Computed values

| crystal | symmetry | system | theory | result | expt. |
|---|---|---|---|---|---|
| Cs2PbBr6 | Fm-3m, cubic | - | HSEsol | formation energy -1.23 eV per atom | - |
| CrMo3F12 | R-3 | - | DFT-PBE | net magnetization 0.00 μB per atom | - |
| Li3NbS4 | I-42m, tetragonal | - | DFT-r2SCAN | net magnetization 0.00 μB per atom | - |
| Y2ZnFeO6 | P2_1/c, monoclinic | double counting: following, kelvin: 600 | PBEsol+DMFT at 600 K | proportion of states on the magnetic ions at that gap's poorer edge 37 % | - |
| Rb2HfTeO6 | Fm-3m, cubic | - | DFT-r2SCAN | formation energy -2.19 eV per atom | - |
| tin(II) iodide | P-3m1, trigonal | - | r2SCAN+rVV10 | mass per unit volume 5.07 g cm⁻³; formation energy ΔEcp relative to the most competing phases -187 meV per atom; atomisation energy per atom 2.65 eV per atom | SnI2 (C2/m): density 5.21 g/cm³ (288 to 298 K), cohesive energy 2.27 eV per atom (heats of formation) |
| TiRh3B | Pm-3m, cubic | - | DFT-r2SCAN | formation energy -0.56 eV per atom | - |
| La2Lu3P4 | R-3m, rhombohedral | - | DFT-PBE | mean atomic volume 25.2 A^3/atom | - |
| Lu2MnGa6 | Fm-3m, cubic | - | DFT-PBE | mass per unit volume 8.39 g cm⁻³; formation energy ΔEcp relative to the most competing phases 11 meV per atom; atomisation energy per atom 3.53 eV per atom; electronic density of states at the Fermi level N(EF) 0.28 per eV per atom | - |
| Hf2V3Cr | R-3m, rhombohedral | - | DFT-PBE | formation energy -0.02 eV per atom | - |
| LiGaSi2O6 | Cc, monoclinic | - | DFT-r2SCAN | mean atomic volume 18.2 A^3/atom | LiGaSi2O6 (P21/c): volume 10.05 Å³/atom (200 K, diffraction) |
| ErTmPdPt | F-43m, cubic | - | DFT-PBE | mass per unit volume 12.78 g cm⁻³; formation energy ΔEcp relative to the most competing phases 29 meV per atom; electronic density of states at the Fermi level N(EF) 0.55 per eV per atom | - |
| yttrium tetraboride | P4/mbm, tetragonal | compare: elements | RPBE | volume calculated with the RPBE functional 10.34 A^3/atom; RPBE formation energy -0.585 eV per atom | volume 10.16 Å³/atom (diffraction), formation enthalpy -261.7 kJ/mol, or -0.5425 eV/atom (UB4 type, 298 K, reaction calorimetry with Pt) |
| KAlICl3 | P2_1/c, monoclinic | - | DD-r2SCANH with spin-orbit coupling | DD-r²SCANH Eg(min. direct) − Eg(fundamental) 0.02 eV | - |
| NaCuS | P6_3/mmc, hexagonal | - | DD-r2SCANH with spin-orbit coupling | computed VBM–CBM gap 1.89 eV | - |
| Ca3EuN2H2 | Pm, monoclinic | - | DFT-r2SCAN | net magnetization 0.88 μB per atom | - |
| Nb2Mo2Fe3 | P6/mmm | - | DFT-PBE | mass per unit volume 9.11 g cm⁻³; formation energy ΔEcp relative to the most competing phases 19 meV per atom; atomisation energy per atom 6.00 eV per atom; electronic density of states at the Fermi level N(EF) 1.08 per eV per atom | - |
| LiSr2Ir3 | R-3m, rhombohedral | no spin | DFT-r2SCAN | formation energy -0.27 eV per atom | - |
| LuSc2Te2Br5 | P-1, triclinic | - | DFT-HSE06 | computed VBM–CBM gap 1.16 eV | - |
| MgZrN2 | I4_1/amd, tetragonal | - | DFT-HSE06 | computed VBM–CBM gap 1.59 eV | - |
| LaPtSi | P6_3/mmc, hexagonal | - | DFT-PBE | net magnetization 0.00 μB per atom | - |
| Sr2CdSnS4 | Pm | - | DFT-r2SCAN | net magnetization 0.00 μB per atom | - |
| Rb2MnBr4 | I4/mmm | - | DFT-r2SCAN | computed minimum direct energy gap 3.46 eV | - |
| SrGeIrO6 | P312, trigonal | - | DFT-HSE06 | net magnetization 0.00 μB per atom | - |
| NiZr2S4 | C2/m, monoclinic | - | DFT-r2SCAN | largest atom-resolved magnetic moment 0.80 μB; magnetisation μ0M 0.00 T; magnitude of the spin polarization at the Fermi level 0.0 %; energy of the lowest non-ferromagnetic order relative to the ferromagnetic state -22 meV per magnetic atom | - |
| RbScSe2 | R-3m, rhombohedral | - | HISS | computed Eg (HISS) 2.72 eV; computed Eg^dir − Eg (HISS) 0.86 eV | - |
| TaMnAs2F | Ima2, orthorhombic | - | r2SCAN+rVV10 | maximum spin polarization of the current over all directions 0.0 %; max. AM spin splitting 0.00 eV; mean altermagnetic spin-splitting energy ⟨ΔE⟩ 0.000 eV; energy gain of the most stable altermagnetic configuration over the lowest non-altermagnetic one -51.5 meV per magnetic atom | - |
| GaCrS3 | Pnma, orthorhombic | - | DFT-PBE | computed VBM–CBM gap 1.35 eV | - |
| CdMn4O5 | I4/m, tetragonal | - | r2SCAN+U | mean atomic volume 11.4 A^3/atom | - |
| cubic perovskite cesium calcium chloride | - | - | r2SCAN0 | computed minimum direct energy gap 8.11 eV; mass per unit volume 2.93 g cm⁻³; formation energy ΔEcp relative to the most competing phases -16 meV per atom | density 2.9 g/cm³ |
| TlSnSbSe3 | P3m1, trigonal | - | r2SCAN+rVV10 | modulus of elasticity in shear 24 GPa; E 61 GPa | - |
| SrRuP | P2_13, cubic | - | DFT-PBE | formation energy -0.67 eV per atom | - |